Calculations on macedonite (lead(II) titanate) with AM05 yield a volume of 12.6 Å³/atom. In experiments on PbTiO3 (P4mm), the volume is 12.68 Å³/atom (298 K, diffraction).

With PET-OMat-S+D3(BJ) (machine-learned potential), we obtain for rhombohedral Na2RbRhCl6 (space group R3, rhombohedral) a bulk modulus of 18 GPa.

Calculations on tetragonal Ti2PdNi3Al2 (space group P-4m2, tetragonal) with HSE06 hybrid DFT yield a density of states within about 0.2 eV of the Fermi level of 0.586 states/eV per atom.

Calculations on tetragonal MgV2Ga4 (space group I4/mmm, tetragonal) with HSE06 hybrid DFT yield a bulk modulus of 120 GPa.

Calculations on TiV2SiC4 (space group P3m1) with DFT (PBEsol) yield a volume of 11.3 Å³/atom.

With HISS+SOC, we obtain for tetragonal Nb2Pt (space group I4/mcm, tetragonal) (under biaxial strain of -0.8% in the (001) plane) a density of states within about 0.2 eV of the Fermi level of 0.552 states/eV per atom, an energy relative to the unstrained cell of 3.678 meV/atom and a mean in-plane stress, positive in tension of -4.261 GPa.

With PBE0, we obtain for hexagonal BaCd3Se4 (space group P63/mmc, hexagonal) a calculated band gap of 2.08 eV.

Calculations on tetragonal Y2PdAg (space group P4/mmm, tetragonal) with optPBE-vdW (remark: doubtful) yield a mean Fermi velocity of 4.575 10⁵ m/s.